DFT results

formula, space group, system, theory, volume per atom [Å^3/atom], expt.
C2Fe14Ga3Nd2, #12, -, PBE, 13.1, -
Ge4SiSn, #156, -, MACE-MPA-0 (machine-learned potential), 24.7, -
TaTiW2, #164, uniaxial strain ∥ [11-20]: -1%, LAK, 17.0, -
Cr2MgO10P2, #1, -, PET-OMat-S (machine-learned potential), 11.5, -
MgAl2O4 spinel, Fd-3m, -, PW91, 9.7, volume = 9.45 Å³/atom (diffraction)
NbP, I41md, -1% biaxial strain in the (001) plane, MS2, 15.6, -
O2SnZn, #99, -, PBE+D3(BJ), 16.8, -
Cr2DyGe6Mn4, #35, -, PBE, 14.6, -